Computed values

[DFT-r2SCAN] Rb3YF6 (P2_1/c): cell volume per atom = 20.8 Å3/atom; vs measured: Rb3YF6 (I4/mmm): volume 20.16 Å³/atom (diffraction)
[r2SCANh] Sr2TaO3N (Cmcm): cell volume per atom = 14.7 Å3/atom
[DFT-PBE] KVP2S7 (C2): cell volume per atom = 25.4 Å3/atom; vs measured: volume 23.32 Å³/atom (diffraction)
[DFT-r2SCAN] Ca2Ir7Pt2B6 (C222): cell volume per atom = 13.9 Å3/atom